compound & symmetry & case & experiment & theory & result \\
\hline
LaCuNCl & R3m & at 1.5 GPa & - & PBE & a-axis lattice constant 3.974 Å; lattice constant c 20.09 Å; density ρ 4.567 g/cm^3; mean nearest-neighbour (NN) spacing 2.042 Å; minimum first-shell distance around La 2.386 Å; distance from lanthanum to the furthest atom in its first coordination sphere 2.386 Å \\
Li2NbSe2 & P-4m2 & - & - & r2SCAN & a-axis lattice constant 4.171 Å; lattice constant c 5.882 Å; density ρ 4.296 g/cm^3; mean nearest-neighbour (NN) spacing 2.549 Å; minimum first-shell distance around Li 2.564 Å; distance from lithium to the furthest atom in its first coordination sphere 2.564 Å \\
Li6CSe & P-6m2 & - & - & r2SCAN & a-axis lattice constant 4.056 Å; lattice constant c 7.362 Å; density ρ 2.099 g/cm^3; mean nearest-neighbour (NN) spacing 2.171 Å; minimum first-shell distance around C 2.058 Å; distance from carbon to the furthest atom in its first coordination sphere 2.058 Å \\
CuBiS2 & Pnma & +3% uniaxial strain along [100] & CuBiS2 (Pnma): a = 6.141, b = 3.919, c = 14.524 Å (diffraction, on the paper's own axes); unstrained CuBiS2 (emplectite, Pnma): density 6.38 g/cm³ (298 K, specific gravity) & PBE & a-axis lattice constant 6.483 Å; b-axis lattice constant 3.950 Å; lattice constant c 14.28 Å; density ρ 6.113 g/cm^3; mean nearest-neighbour (NN) spacing 2.402 Å; minimum first-shell distance around Bi 2.618 Å \\
Ga2NP & R3m & -2.4% uniaxial strain along [0001] & - & PBEsol & a-axis lattice constant 3.531 Å; lattice constant c 17.06 Å; density ρ 4.989 g/cm^3; mean nearest-neighbour (NN) spacing 2.053 Å; minimum first-shell distance around N 1.934 Å; distance from nitrogen to the furthest atom in its first coordination sphere 2.102 Å \\
Ta3W2C5 & C2/m & -1.5% biaxial strain in the (001) plane & - & PBEsol & a-axis lattice constant 10.19 Å; b-axis lattice constant 3.062 Å; lattice constant c 7.691 Å; density ρ 15.41 g/cm^3; mean nearest-neighbour (NN) spacing 2.167 Å; minimum first-shell distance around Ta 2.164 Å \\
Ti2Pt3Se10 & P-3m1 & +1.2% biaxial strain in the (0001) plane & - & PBE+D3(BJ) & a-axis lattice constant 3.720 Å; lattice constant c 26.02 Å; density ρ 7.833 g/cm^3; mean nearest-neighbour (NN) spacing 2.544 Å; minimum first-shell distance around Se 2.510 Å; distance from selenium to the furthest atom in its first coordination sphere 2.604 Å \\
thortveitite-type Mg2As2O7 & C2/m & - & a = 6.567, b = 8.524, c = 4.739 Å (X-ray diffraction, on the paper's own axes), density 4.004 g/cm³ (thortveitite type, X-ray density) & r2SCAN & a-axis lattice constant 6.530 Å; b-axis lattice constant 8.537 Å; lattice constant c 4.783 Å; density ρ 3.971 g/cm^3; mean nearest-neighbour (NN) spacing 1.752 Å; β (conventional cell) 103.2 deg \\
BaSrTiPbO6 & Pmm2 & +1.6% biaxial strain in the (001) plane & - & r2SCAN & a-axis lattice constant 5.831 Å; b-axis lattice constant 5.866 Å; lattice constant c 4.192 Å; density ρ 6.670 g/cm^3; mean nearest-neighbour (NN) spacing 2.122 Å; minimum first-shell distance around Ba 2.868 Å \\
SrAs2O6 & P-31m & at 8 GPa & SrAs2O6 (PbSb2O6 type, P-31m) at ambient pressure: a = 4.85, c = 5.41 Å & LDA & a-axis lattice constant 4.815 Å; lattice constant c 5.173 Å; density ρ 5.332 g/cm^3; mean nearest-neighbour (NN) spacing 1.889 Å; minimum first-shell distance around Sr 2.407 Å; distance from strontium to the furthest atom in its first coordination sphere 2.407 Å \\
InGa3Al2Sb6 & P3m1 & - & - & r2SCAN & a-axis lattice constant 4.381 Å; lattice constant c 21.73 Å; density ρ 5.096 g/cm^3; mean nearest-neighbour (NN) spacing 2.680 Å \\
In3GaSe2S2 & P3m1 & +1.5% biaxial strain in the (0001) plane & - & PBE+D3(BJ) & a-axis lattice constant 3.936 Å; lattice constant c 16.00 Å; density ρ 4.922 g/cm^3; mean nearest-neighbour (NN) spacing 2.567 Å; minimum first-shell distance around S 2.456 Å; distance from sulfur to the furthest atom in its first coordination sphere 2.548 Å \\
TiSnS3Se & P3m1 & - & - & PBE+D3(BJ) & a-axis lattice constant 3.554 Å; lattice constant c 11.53 Å; density ρ 4.498 g/cm^3; mean nearest-neighbour (NN) spacing 2.516 Å; minimum first-shell distance around Se 2.591 Å; distance from selenium to the furthest atom in its first coordination sphere 2.591 Å \\
ScInN2 & P3m1 & +0.75% biaxial strain in the (0001) plane & - & PBEsol & a-axis lattice constant 3.562 Å; lattice constant c 5.403 Å; density ρ 5.252 g/cm^3; mean nearest-neighbour (NN) spacing 2.114 Å; minimum first-shell distance around N 2.095 Å; distance from nitrogen to the furthest atom in its first coordination sphere 2.182 Å \\
CoAg3 & Pmm2 & +3% uniaxial strain along [100] & - & PBEsol & a-axis lattice constant 2.811 Å; b-axis lattice constant 4.556 Å; lattice constant c 4.798 Å; density ρ 10.34 g/cm^3; mean nearest-neighbour (NN) spacing 2.750 Å; minimum first-shell distance around Co 2.768 Å \\
perovskite LaScO3 & - & +1.5% uniaxial strain along [001] & LaScO3 (Pnma): a = 5.791, b = 8.095, c = 5.68 Å (diffraction, on the paper's own axes); unstrained LaScO3 (perovskite, Pnma): density 5.786 g/cm³ (from unit-cell volume) & PBEsol & a-axis lattice constant 5.733 Å; b-axis lattice constant 8.005 Å; lattice constant c 5.724 Å; density ρ 5.863 g/cm^3; mean nearest-neighbour (NN) spacing 2.151 Å; minimum first-shell distance around La 2.379 Å \\